Computed values

WMoN2 [P-3m1] (+1% biaxial strain in the (0001) plane) was studied in DFT (r2SCAN), where its density of states within about 0.2 eV of the Fermi level equals 0.434 states/eV per atom and its mean Fermi velocity equals 7.371 10⁵ m/s.
Within DFT-PBE, NbMnB2 [Amm2] (treated as non-magnetic) is found to have a density of states within about 0.4 eV of the Fermi level of 0.859 states/eV per atom and an energy relative to the ferromagnetic start of 191.8 meV per Mn atom.
Within HSE06@PBE, a two-dimensional (2D) nanosheet of ZrSSe is found to have an ionization potential of 6.14 eV.
ordered Rb0.5Li0.5TaO3 [Pmm2] (under uniaxial strain of -1% in the [100] direction) was studied in optB88-vdW, where its electron effective mass equals 0.49 m_e.
In the lab, La2MnCoO6 (P21/c) shows a saturation moment per atom of 0.568 μB (powder, 5 K, vibrating-sample magnetometry at 5 T). Within revPBE, cubic double perovskite La2MnCoO6 [Fm-3m] is found to have a magnetic moment of 0.59 μB/atom.
Within DFT-PBE, M'-YTaO4 [P2/c] is found to have an energy relative to the P-4m2 structure of -253.3 meV/atom.
Measurements on CdTe (F-43m) find a highest zone-centre phonon of 141 cm⁻¹ (Raman scattering). Within DFT-PBE, CdTe [P6422] (remark: without LO-TO splitting) is found to have a highest zone-center phonon of 153 cm-1.
MgNiCr4O8 [F-43m] was studied in DFT (LDA), where its theoretical band gap equals 0.00 eV.